Simulation summary

r2SCAN run on Ta3BeB5 (Amm2) finished: formation energy from the elements = -0.72 eV/atom
r2SCAN+U run on Cs8Cr3TeO16 (Pm) finished: formation energy from the elements = -1.98 eV/atom
r2SCAN run on V₃InCd₂Ag₂O₁₂ (No. 5), spin polarization neglected finished: formation energy from the elements = -1.91 eV/atom
r2SCAN run on InPdMg (No. 216) finished: formation energy from the elements = -0.49 eV/atom
r2SCAN run on Ta₂Sn₃Zn₂O₁₃ (No. 2) finished: formation energy from the elements = -2.24 eV/atom
rev-vdW-DF2 run on BiSeI (No. 150) finished: formation energy from the elements = -0.41 eV/atom; vs experiment: BiSeI (Pnma): formation enthalpy -103 kJ/mol (at 298 K, by electromotive force measurements)
rev-vdW-DF2 run on SiTe (No. 160) finished: formation energy from the elements = 0.17 eV/atom
r2SCAN+rVV10 run on K₅As₄ (No. 1) finished: formation energy from the elements = -0.50 eV/atom; vs experiment: K5As4 (C2/m): formation enthalpy -452.7 kJ/mol (298 K)
r2SCAN+U run on FeRbO₃ (No. 62) finished: formation energy from the elements = -1.22 eV/atom
HSE06+D3 run on PtSeO₃ (No. 12) finished: formation energy from the elements = -0.50 eV/atom
r2SCAN run on Ru₄YLaSi₄ (No. 123) finished: formation energy from the elements = -0.95 eV/atom
r2SCAN run on Sb₄OS₃Br₄ (No. 1) finished: formation energy from the elements = -0.64 eV/atom
r2SCAN+rVV10 run on Mg₂CuLiRb₂Te₃Se (No. 1) finished: formation energy from the elements = -1.10 eV/atom
r2SCAN run on Al₉Mg₇Sr₂BaCsN₁₆ (No. 1) finished: formation energy from the elements = -1.24 eV/atom
r2SCAN run on HfGdO₂N (No. 62) finished: formation energy from the elements = -3.05 eV/atom
r2SCAN run on Ti₃B₂₇O₉N₂₅ (No. 1) finished: formation energy from the elements = -1.71 eV/atom
r2SCAN+rVV10 run on In₁₁EuGe₆Te₃₅I (No. 1) finished: formation energy from the elements = -0.20 eV/atom
r2SCAN run on Hf9Zr12N22 (P-3m1) finished: formation energy from the elements = -1.91 eV/atom
r2SCAN+rVV10 run on Sn₈TeS₇ (No. 146) finished: formation energy from the elements = -0.43 eV/atom
r2SCAN run on IrPdNi₂O₈ (No. 35) finished: formation energy from the elements = -0.78 eV/atom
HSEsol run on C₅₁O (No. 146) finished: formation energy from the elements = 0.10 eV/atom
r2SCAN run on Zr3Pb2C2 (P-3m1) finished: formation energy from the elements = -0.70 eV/atom
r2SCAN run on WTaZrC₃ (No. 12) finished: formation energy from the elements = -0.53 eV/atom
r2SCAN run on NbCuSi (P-62m) finished: formation energy from the elements = -0.40 eV/atom